Calculated properties

[DFT-LDA] La2TiMnO6 (space group Fm-3m): formation enthalpy = -3.28 eV/atom
[r2SCAN meta-GGA] In5AsSb4 (space group R3m, rhombohedral) (remark: doubtful: it includes the strain energy of another functional's geometry): formation enthalpy = -0.26 eV/atom
[DFT (PBEsol)] Zr2HfCN2 (space group P3m1, trigonal): formation enthalpy = -1.67 eV/atom
[DFT (PBE)] CaSnZr2S6 (space group P4/mmm, tetragonal): formation enthalpy = -1.14 eV/atom
[DFT-LDA] MgO: formation enthalpy = -3.06 eV/atom [expt.: formation enthalpy -601.7 kJ/mol (298 K, Kubaschewski thermochemical tables)]
[PBE+D3] CuSbS2 (space group Amm2): formation enthalpy = -0.11 eV/atom [expt.: CuSbS2 (Pnma): formation enthalpy -127 kJ/mol, or -0.329 eV per atom (at 298 K, by electromotive force measurements)]
[DFT (PBE)] GdPtHgCd (space group F-43m, cubic): formation enthalpy = -0.57 eV/atom
[DFT (PBE)] Fe14CoNi (space group Pm-3m, cubic): formation enthalpy = -0.01 eV/atom
[SCAN] Pb7S4Se3 (space group R3m, rhombohedral) (remark: doubtful: it includes the strain energy of another functional's geometry): formation enthalpy = -0.61 eV/atom
[rSCAN] TlGaBiI (space group P6_3mc, hexagonal) (remark: doubtful: it includes the strain energy of another functional's geometry): formation enthalpy = -0.05 eV/atom
[DFT-LDA] Mo4SeTe7 (space group Pm, monoclinic) (remark: doubtful: it includes the strain energy of another functional's geometry): formation enthalpy = -0.31 eV/atom
[r2SCAN meta-GGA] Sc2GeSiO7 (space group Cm, monoclinic): formation enthalpy = -3.10 eV/atom
[RPBE] YScHf2O7 (space group C2, monoclinic) (remark: doubtful: it includes the strain energy of another functional's geometry): formation enthalpy = -3.33 eV/atom
[DFT-LDA] TaWSe2S2, 2D form (remark: doubtful: it includes the strain energy of another functional's geometry): formation enthalpy = -0.86 eV/atom
[r2SCAN meta-GGA] SnSb2O6 (space group R3), R3 order with 35% unlike pairs: formation enthalpy = -1.32 eV/atom
[MACE-MPA-0 (machine-learned potential)] ZnCdTa2O7 (space group Imma, orthorhombic): formation enthalpy = -2.38 eV/atom